compound	space group	system	observed	method	remark	result
In4S5Se(100) surface	C2, monoclinic	9.7 Å thick film	-	DFT-PBE	-	IP 6.0 eV
Sb6STe8	P-1	neutral Sb vacancy (next to 2 S and 4 Te), 30-atom cell, from the pure elements	-	PET-OMat-S+D3(BJ) (machine-learned potential)	-	formation energy 1.2 eV
CdHgTe2	P-4m2	-	-	DFT-r2SCAN	-	atomic volume 35 Å³/atom
WMoTe4	P-6m2	-	-	HSE06@PBE	-	computed max. energy gap near EF 1.152 eV; computed E_LUMO − E_HOMO 1.152 eV
B20 PtAl	P213	neutral Pt vacancy, 32-atom cell, Al-rich	-	optB88-vdW	doubtful: it includes the strain energy of another functional's geometry	formation energy -0.3 eV
As2Au4PPb2Sb	Cm, monoclinic	-	-	DFT-PBE	doubtful: the cell and its end members may not have kept one structure	formation energy referenced to the Cm phases of Au4Pb2P3Sb and Au4Pb2As3Sb 5.346 meV/atom
Al4AsPS3	P-6m2	-	-	r2SCAN+D3(BJ)	-	electronic density of states near the Fermi level (within about 0.4 eV) 0.129 states/eV per atom
CsAgF3 perovskite	I4/mcm	-	volume 17.94 Å³/atom (diffraction)	SCAN	-	atomic volume 17 Å³/atom
In4TeSeS2	Pm	sheet, 1 layer	-	DFT (LDA)	doubtful	electron affinity χ 4.9 eV
GeMg2N4Si	Pc, monoclinic	-	-	DFT-PBE	-	ρ_calc 3.705 g/cm^3; mean NN distance 1.859 Å; lattice constant a 5.137 Å; lattice constant b 5.440 Å; cell length c 8.342 Å; conventional-cell β 127.9 deg
Al5Ga3B2As10	R3m	-	-	HSEsol	-	computed band gap Eg 0.7 eV
CdMgTe2	P3m1	(11-20) surface, 6.9 Å film	-	DFT-PBEsol	-	electron affinity χ 3.4 eV
TaPtSe4 (tantalum platinum selenide)	C2/c, monoclinic	-	-	DFT-r2SCAN	-	electronic density of states near the Fermi level (within about 0.4 eV) 0.491 states/eV per atom
HfTiSn2S8	C2/m	neutral Hf-on-Sn antisite, 24-atom cell	-	DFT-PBE	-	computed E_LUMO − E_HOMO 0.000 eV
LaNaO6TiZr	P2/m, monoclinic	-	-	DFT-r2SCAN	-	atomic volume 13 Å³/atom
Zn2CdO3 (zinc cadmium oxide)	Cmc2_1, orthorhombic	(100)-oriented surface, 15.4 Å thick film	-	BLYP+D3(BJ)	-	computed minimum direct energy gap 0.874 eV